DFT results

We ran DFT (r2SCAN) on YAlGe [Cmcm, No. 63] and found that its volume is 20.3 Å³/atom. Experimentally, it has a volume of 20.31 Å³/atom (diffraction).